DFT results

With PET-OMat-S (machine-learned potential), we obtain for monoclinic Cr₃Se₄ a volume of 20.1 Å³ per atom. Calculations on Ca2Cd6SiGe in P4mm with GGA-PBEsol yield a volume of 22.7 Å³ per atom. With r2SCAN+rVV10, we obtain for FeB-type TiSi a volume of 14.7 Å³ per atom. With PET-OMat-S (machine-learned potential), we obtain for tetragonal LiZnPS₄ in I4̄ a volume of 22.0 Å³ per atom. In experiments on it, the volume is 20.96 Å³/atom (diffraction). With PET-OMat-S+D3(BJ) (machine-learned potential), we obtain for monoclinic W₂S₃Se in P2/m a volume of 18.2 Å³ per atom. Calculations on monoclinic Ta₂TiVSe₈ in C2/m with PET-OMat-S (machine-learned potential) yield a volume of 22.1 Å³ per atom. Calculations on triclinic Sb₄SeS₂Te₃ in P1 with PBE+D3(BJ) yield a volume of 28.3 Å³ per atom. With GGA-PBE, we obtain for monoclinic RbNaH₂O₂ in Pm a volume of 17.2 Å³ per atom. With revPBE, we obtain for orthorhombic FeNiB₂ in Pmn2₁ a volume of 8.0 Å³ per atom. Calculations on Ru in Im-3m with DFT-LDA yield a volume of 13.6 Å³ per atom. In experiments on Ru (P63/mmc), the volume is 13.57 Å³/atom (diffraction). Calculations on tetragonal In₄As₂PSb in P4̄2m with r2SCAN meta-GGA yield a volume of 29.4 Å³ per atom. With GGA-PBEsol, we obtain for orthorhombic HfZr₂Ni₃Al₃ in Amm2 a volume of 15.5 Å³ per atom. With GGA-PBE, we obtain for vacancy-ordered double perovskite Rb₂TiCl₆ in Fm3̄m a volume of 29.7 Å³ per atom. As measured, Rb2TiCl6 (Fm-3m) has a volume of 27.13 Å³/atom (diffraction). Calculations on zinc-blende GaAs in F4̄3m with r2SCAN meta-GGA yield a volume of 22.9 Å³ per atom. In the lab, it shows a volume of 22.59 Å³/atom (diffraction). Calculations on cubic Zr₄Co₄BiSb₃ in P4̄3m with GGA-PBE yield a volume of 19.2 Å³ per atom. Calculations on tetragonal GeSe₂ in I4̄2d with GGA-PBE yield a volume of 29.4 Å³ per atom. Calculations on monoclinic AlNbO₄ with GGA-PBEsol yield a volume of 11.8 Å³ per atom. With GGA-PBE, we obtain for delafossite CuInO₂ a volume of 14.2 Å³ per atom. In experiments on it, the volume is 13.60 Å³/atom (diffraction). With r2SCAN meta-GGA, we obtain for monoclinic NbWGe₂Si₂ in C2/m a volume of 14.8 Å³ per atom. Calculations on K2Au2GeSe4 in Fddd with GGA-PBE yield a volume of 29.8 Å³ per atom. With GGA-PBE, we obtain for monoclinic In₂AlPAs₂ in Cm a volume of 26.5 Å³ per atom. Calculations on monoclinic Fe₃Ni₂Au₃ in P2/m with PET-OMat-S (machine-learned potential) yield a volume of 14.0 Å³ per atom. Calculations on fcc Co with SevenNet-0 (machine-learned potential) yield a volume of 10.9 Å³ per atom. In experiments on it, the volume is 11.13 Å³/atom (diffraction). With MACE-MPA-0 (machine-learned potential), we obtain for monoclinic Ru₃IrO₈ in P2/m a volume of 11.0 Å³ per atom. With WC, we obtain for tetragonal rutile VO₂ a volume of 9.6 Å³ per atom. Experiment gives it a volume of 9.77 Å³/atom (diffraction). With r2SCAN meta-GGA, we obtain for Y3Ag2AuMg3 in Amm2 a volume of 23.1 Å³ per atom. Calculations on tetragonal SnGeTe₂ in P4/mmm with MACE-MPA-0 (machine-learned potential) yield a volume of 29.9 Å³ per atom. With r2SCAN+D3(BJ)-ATM, we obtain for tetragonal La₃Te₂S in I4/mmm a volume of 31.1 Å³ per atom. With DFT-LDA, we obtain for tetragonal Sc₂AsPO₈ in I4̄m2 a volume of 10.7 Å³ per atom. Calculations on tetragonal Cs₂PdHgI₆ in I4/mmm with SevenNet-0 (machine-learned potential) yield a volume of 45.3 Å³ per atom. Calculations on Sn8Sb4BrCl3 in R-3m with MACE-MPA-0 (machine-learned potential) yield a volume of 31.0 Å³ per atom. Calculations on Mn2Fe3 in Fmmm with GGA-PBEsol yield a volume of 10.7 Å³ per atom.